Calculated properties

We ran r²SCAN+rVV10 on Li3AlF6 (space group Fm-3m) (remark: without LO-TO splitting) and found that its highest zone-center phonon frequency is 659 cm-1.
We ran r²SCAN+rVV10 on LiTl3Bi (space group I4mm) and found that its width of the hyperbolic range of photon energy is 0.00 eV, its chroma C* is 0.00, its lightness L* is 89, its redness a* is 0.00, its yellowness b* is 0.00 and its least plasma energy over polarisations is 4.40 eV.
When Ca(N3)2 (space group Ccce) (gap: HSE06, wavelength: 546, thickness: 500) is calculated with an independent-particle absorption spectrum (r²SCAN, shifted to HSE06's gap) (remark: on HSE06's gap), the absorption coefficient at 546 nm is 0.00 per μm, the limiting solar efficiency of a film 500 nm thick is 0.0 %, the refractive index at 546 nm is 1.97 and the birefringence at 546 nm is 1.019.
When BaAlSi (space group P-6m2) is calculated with r²SCAN with the coupling to phonons, the Sommerfeld coefficient γ in r2SCAN is 5.60 mJ/(mol K²).
We ran r2SCAN meta-GGA on Pa2NiSi3 (space group P-6m2) and found that its formation energy is -0.68 eV/atom.
We ran r²SCAN+rVV10 on ZnSb2O4 (space group I222) and found that its volume is 15.2 Å³/atom. As measured, ZnSb2O4 (P42/mbc) has a volume of 15.28 Å³/atom (diffraction).
We ran r2SCAN meta-GGA on BaSrB4C4 (space group I422) and found that its net magnetic moment is 0.00 μB/atom.
We ran r²SCAN, for the best-conducting or the mean polarisation on Li2PtP (space group R3m) (remark: above a zero of ε1 at 4.14 eV that is too damped to count) and found that its energy of the lowest plasmon for the best-conducting or the mean polarisation is 18.12 eV.
When Cu2CoAlO4 (space group P2/m) is calculated with r2SCAN meta-GGA, the volume is 9.8 Å³/atom.
We ran r2SCAN meta-GGA on Mg2IrH5 (space group I4mm) and found that its density is 5.63 g/cm³, its energy above competing phases is -16 meV/atom and its cohesive energy is 3.20 eV/atom.
When NaIrO3 (space group Cmcm) is calculated with r2SCAN meta-GGA, the density is 7.84 g/cm³, the energy above competing phases is -11 meV/atom, the cohesive energy is 4.53 eV/atom and the states at Fermi level is 0.47 per eV per atom.
When Be(N3)Cl (space group P2/c) is calculated with r²SCAN, of the electrons alone, at long wavelengths, the birefringence is 0.281 and the refractive index is 1.712.
We ran a learned potential, on a structure that the potential relaxed and DFT didn't on Zr2Be2SiB (space group Pmmn) and found that its volume by a learned potential, on a structure that it relaxed and DFT didn't is 12.93 Å³ per atom, its formation energy by a learned potential, on a structure that it relaxed and DFT didn't is -0.698 eV per atom and its energy above rivals by a learned potential, on a structure that it relaxed and DFT didn't is 28 meV per atom.
We ran r2SCAN meta-GGA on HfRhPdGa (space group F-43m) and found that its density is 12.03 g/cm³, its energy above competing phases is 74 meV/atom, its cohesive energy is 5.49 eV/atom and its states at Fermi level is 0.59 per eV per atom.
We ran HSE06, on the structure from r²SCAN+rVV10 on half-Heusler LiZnAs (space group F-43m) and found that its electronic permittivity in HSE06 is 9.58.
When LiHfS2 (space group P-3m1) is calculated with r²SCAN+rVV10, the formation energy is -1.72 eV/atom.
We ran anisotropic Eliashberg theory in PBEsol on ScTiN2 (space group I4_1/amd) and found that its superconducting temperature by anisotropic Eliashberg theory is 3.6 K.
When Na3BH4 (space group I-4m2) is calculated with r2SCAN meta-GGA, the formation energy is -0.22 eV/atom.
When BaSn2 (space group P-3m1) is calculated with r²SCAN+rVV10, the formation energy is -0.73 eV/atom.
When YRuSi3 (space group I4mm) is calculated with PBEsol, at 300 K with vibrations, the volume at 300 K with vibrations by PBEsol is 16.85 Å³ per atom.
We ran an independent-particle absorption spectrum (r²SCAN, shifted to HSE06's gap) on Sn4O(PO4)2 (space group I-4) and found that its birefringence at 589 nm is 0.033, its refractive index at 589 nm is 2.05 and its calculated height of the onset of absorption above the band gap is 0.18 eV.
We ran r2SCAN meta-GGA on ordered Hf0.5Zr0.5O2 (space group I-4m2) and found that its net magnetic moment is 0.00 μB/atom.
When Ti5CuSb2 (space group I4/mcm) is calculated with r2SCAN meta-GGA, the formation energy is -0.44 eV/atom.
We ran a learned potential, at 300 K with vibrations, on a structure that the potential relaxed and DFT didn't on Ba5Rh6Sb6 (space group Im-3m) and found that its volume at 300 K with vibrations by a learned potential is 25.33 Å³ per atom.